First-principles data

According to PBE, Na4IrO4 (001) (#87) (9.4 Å film) has a calculated band gap Eg of 0.00 eV. At the LDA level, Ba2Li2CS (11-20) (#187) (8.3 Å film) shows a calculated band gap Eg of 0.15 eV. In experiments on PbS0.5Se0.5 (alloy, Fm-3m), the band gap is 0.33 eV (300 K). According to r2SCAN+rVV10, ordered PbS0.5Se0.5 (#166) has a calculated band gap Eg of 0.70 eV. Experiment gives bulk MgO (rock-salt, Fm-3m) a band gap of 7.8 eV (approximate). At the PBE level, the (001) facet of periclase (MgO) (6.3 Å film) shows a calculated band gap Eg of 3.38 eV. Experiment gives bulk SiO2 (quartz, P3121) a band gap of 9.0 eV (approximate). At the HSE06@PBE level, α-quartz SiO2 (0001) (9.1 Å film) shows a calculated band gap Eg of 5.64 eV. According to PBEsol, LiInAsCl (#160) has a calculated band gap Eg of 0.90 eV. According to LAK, Sr4Li4Al3Sn (#156) has a calculated band gap Eg of 0.00 eV. According to PBEsol, MgZn2Se3 (Imm2) has a calculated band gap Eg of 1.62 eV. According to r2SCAN+rVV10, YTaBr2Cl6 (#1) has a calculated band gap Eg of 1.85 eV. According to LDA, FePtNi2 (110) (#47) (4.1 Å film) has a calculated band gap Eg of 0.00 eV. According to PBEsol, ordered NbAs0.5P0.5 (010) (#44) (3.4 Å film) (remark: doubtful: the gap is so narrow that the bands may be crossed or inverted) has a calculated band gap Eg of 0.07 eV. Experiment gives CsTlCl3 (perovskite) an optical gap of 2.5 eV (approximate). At the HSE06@PBE level, CsTlCl3 (#225) shows a calculated band gap Eg of 1.62 eV. Measurements on bulk Bi2Se2Te (alloy, R-3m) find a band gap of 0.25 eV (ARPES at 10-80 K). At the HSE06@PBE level, a 2D sheet of skippenite (Bi2Se2Te) (#166) (1 layer) shows a calculated band gap Eg of 1.67 eV. At the LDA level, a 2D sheet of Sn2GeTe4Se2 shows a calculated band gap Eg of 0.00 eV. According to LDA, ordered Ge0.25Si0.75 (11-20) (#156) (9.6 Å film, hydrogen-capped) has a calculated band gap Eg of 1.18 eV. According to HSE06@PBE, Cs4CdAsP (11-20) (#160) (9.3 Å film) has a calculated band gap Eg of 0.87 eV.